Be2PN3 (Imm2) by DFT-HSE06 → atomic volume 7.7 Å³/atom
PbCO3 (R32) by rev-vdW-DF2 → atomic volume 15.1 Å³/atom [experiment: PbCO3 (Pnma): volume 13.54 Å³/atom (diffraction)]